Calculated properties

crystal  space group  system  functional  remark  result  measured
potassium samarium selenide (KSmSe2)  R-3m  -  HSE06  -  cell volume per atom 31.2 Å³ per atom  -
intermetallic ZrCoZnIn  F-43m  -  PBEsol  -  min. optical phonon freq. at Γ (imag. as negative) 125.2 1/cm  -
S3SeTiV  P3m1  -  LDA  doubtful  cell volume per atom 17.0 Å³ per atom  -
strontium plumbate  I4/mcm  -  r2SCAN  -  CBM effective mass 0.24 m₀  -
KRhS2  P-3m1  -  WC  -  cell volume per atom 19.9 Å³ per atom  -
intermetallic RhCdAuZn3  I4/mmm  -  rev-vdW-DF2  -  density of states N(E) averaged over approximately EF ± 0.4 eV 0.294 states/eV per atom  -
YPSe4  P-1  at 0.5 GPa  r2SCAN+D3(BJ)  -  calculated minimum direct energy gap 1.503 eV  -
intermetallic PdAuZn  Cm  ε_biax = -0.75% in the (001) plane  r2SCAN  without LO-TO splitting  highest phonon wavenumber at q = 0 (without LO–TO splitting) 192 1/cm  -
intermetallic Ag3CuPd2Sn2  Amm2  -  LAK  -  density of states N(E) averaged over approximately EF ± 0.2 eV 0.329 states/eV per atom  -
ordered BeS0.2Te0.8  R3m  -  SevenNet-l3i5 (machine-learned potential)  -  cell volume per atom 21.1 Å³ per atom  -
potassium tellurate  I4/mmm  -  PBEsol  -  cell volume per atom 15.0 Å³ per atom  K2TeO4 (Pnma): volume 18.52 Å³/atom (diffraction)
Br3ClV  Pmn21  -  SCAN+rVV10  -  heat of formation -1.21 eV atom⁻¹  -
Bi2Se2SnTe2  R3m  -  rVV10  -  cell volume per atom 32.6 Å³ per atom  -
ilmenite cadmium metastannate  -  -  HSE06  -  cell volume per atom 13.1 Å³ per atom  -
Hf4S6Se4Ti  P3m1  uniaxially strained by -0.5% along [1-100]  r2SCAN+D3(BJ)  -  min. optical phonon freq. at Γ (imag. as negative) 12.96 1/cm  -
TaPd3  P63/mmc  -  SevenNet-0 (machine-learned potential)  -  heat of formation -0.49 eV atom⁻¹  TaPd3 (I4/mmm): formation enthalpy -144.4 kJ/mol (direct synthesis calorimetry at 1473 K)